chalcopyrite silver indium telluride
functional: PBEsol
volume: 32.8 Å³/atom
observed: volume 33.02 Å³/atom (diffraction)

GeSi3O8 [P321], P321 order with 50% unlike pairs
functional: WC
remark: doubtful: it includes the strain energy of another functional's geometry
energy relative to the P3 order: 0.096 meV/atom

Al4Ag12PtGd6 [Im-3m]
functional: PBE+U
net moment: 1.98 μB/atom

MnI2O6 [P21]
functional: PBE+U
volume: 16.6 Å³/atom

MoS2 (molybdenum disulfide), 2D form, +2.4% biaxial strain in its plane
functional: HSE06@PBE
theoretical band gap: 1.66 eV

Ni2CoFe [Pmma], +1.6% biaxial strain in the (001) plane
functional: PBE
density of states within about 0.2 eV of the Fermi level: 0.714 states/eV per atom
spin polarisation near the Fermi level: -54.27 %
largest spin moment on one atom: 2.754 μB

MoW3S4Se4 [Pmm2], at 0.5 GPa
functional: HSE06@PBE
theoretical band gap: 1.22 eV

AuCo [R-3m]
functional: AM05
density of states within about 0.2 eV of the Fermi level: 1.277 states/eV per atom
mean Fermi velocity: 3.068 10⁵ m/s
spin polarisation near the Fermi level: -77.73 %
largest spin moment on one atom: 1.738 μB